Hf2VCo in Fm-3m by r²SCAN -> maximum atomic magnetic moment μ_max 2.31 μB, magnetization 0.68 T, absolute DOS spin polarization at E_F 26 %, energy of the lowest non-ferromagnetic order relative to the ferromagnetic state 12 meV per magnetic atom
LaTaSiO6 in C2221 by GGA-PBE -> calculated E_gap 2.68 eV
NaCoF3 in R-3c by r2SCAN+U -> maximum atomic magnetic moment μ_max 2.63 μB, magnetization 0.00 T, energy of the lowest non-ferromagnetic order relative to the ferromagnetic state -31 meV per magnetic atom [observed: NaCoF3 (Pnma): ordered moment 3.4 μB (for Co, 4.2 K)]
ZrVF6 in R-3 by r2SCAN+rVV10 -> average volume per atom 14.1 A^3/atom [observed: ZrVF6 (Fm-3m): volume 16.74 Å³/atom (diffraction)]
HgCl in I4/mmm by r2SCAN+rVV10 -> theoretical density 7.32 g/cm³, decomposition energy (negative if stable) -105 meV atom⁻¹, cohesion energy 1.77 eV per atom [observed: density 7.15 g/cm³ (tetragonal, 293 K), cohesive energy 631.21 kJ/mol for Hg2Cl2 (enthalpy of atomisation at 298.15 K)]
AgTaS3 in Cmcm by BEEF-vdW -> formation energy from the elements -0.66 eV per atom
Sr2Ir5B4 in Fmmm by r²SCAN -> net spin moment 0.00 μB per atom
Cu2MoTe4 in I-42m by r2SCAN+rVV10 -> theoretical density 6.31 g/cm³, decomposition energy (negative if stable) 53 meV atom⁻¹, cohesion energy 3.59 eV per atom
Nb4CoSi in P4/mcc by r²SCAN -> shear modulus G 108 GPa, E-modulus 275 GPa
LiYGe in P-62m by GGA-PBE -> theoretical density 4.54 g/cm³, decomposition energy (negative if stable) -81 meV atom⁻¹, cohesion energy 3.92 eV per atom, total density of states (TDOS) at E_F 0.07 per eV per atom
LiAuI4 in P21/c by optB86b-vdW -> formation energy from the elements -0.41 eV per atom
Sb2Te2S in R-3m by HSE -> calculated minimum direct band gap 0.50 eV
U4CoGa12 in Im-3m by r²SCAN -> maximum atomic magnetic moment μ_max 2.28 μB, magnetization 0.00 T, absolute DOS spin polarization at E_F 0.0 %, energy of the lowest non-ferromagnetic order relative to the ferromagnetic state -73 meV per magnetic atom
Cu2MgAl2Te5 in C2 by HSE06 under pressure (with r2SCAN's cells and pressures) -> HSE06 band gap volume deformation potential -4.85 eV, HSE06 volume deformation potential of the minimum direct band gap -4.85 eV
Cd4Ga3Al5S16 in R-3m by r2SCANh -> average volume per atom 19.7 A^3/atom
RbAlW2O8 in P-1 by r²SCAN -> theoretical density 5.87 g/cm³, decomposition energy (negative if stable) 0 meV atom⁻¹, cohesion energy 6.15 eV per atom